Simulation summary

r²SCAN run on β-MgPd3 (Pm-3m, No. 221) finished: volume per atom = 15.2 Å^3/atom
GGA-PBEsol run on W2MoGe2Si4 (Cm), -1.5% uniaxial strain along [010] finished: volume per atom = 13.7 Å^3/atom
GGA-PBE run on m-Ni4B3, (100) in-plane biaxial strain of -1.5% finished: density of electronic states g(E) within roughly 0.4 eV on either side of the Fermi level = 0.449 states/eV per atom, strain energy = 4.299 meV/atom, average in-plane stress (σxx + σyy)/2 (tensile > 0) = -5.518 GPa
SCAN run on IrPd3 (P-6m2), at 6 GPa finished: calculated energy gap = 0.00 eV
MACE-MPA-0 (machine-learned potential) run on ScLaO3 (Pmm2, No. 25) (remark: without LO-TO splitting) finished: highest-frequency Γ mode without LO–TO splitting = 544 cm-1
PET-OMat-S (machine-learned potential) run on MgKSb (P63mc, No. 186) finished: volume per atom = 40.3 Å^3/atom; vs expt.: MgKSb (P4/nmm): volume = 31.65 Å³/atom (diffraction)
PET-OMat-S (machine-learned potential) run on Cd2Ag3Zr3 (Pmm2, No. 25) finished: E_form = 0.04 eV atom⁻¹
r²SCAN run on wurtzite ZnS (P63mc, No. 186) finished: crystal density = 4.134 g/cm3, average nearest-neighbour interatomic distance = 2.333 angstrom, lattice parameter along the a axis = 3.805 angstrom, unit-cell parameter c = 6.244 angstrom, shortest distance between zinc and a neighbouring atom = 2.333 angstrom; vs expt.: density = 4.09 g/cm³ (wurtzite 2H, X-ray density), a = 3.82, c = 6.238 Å (wurtzite)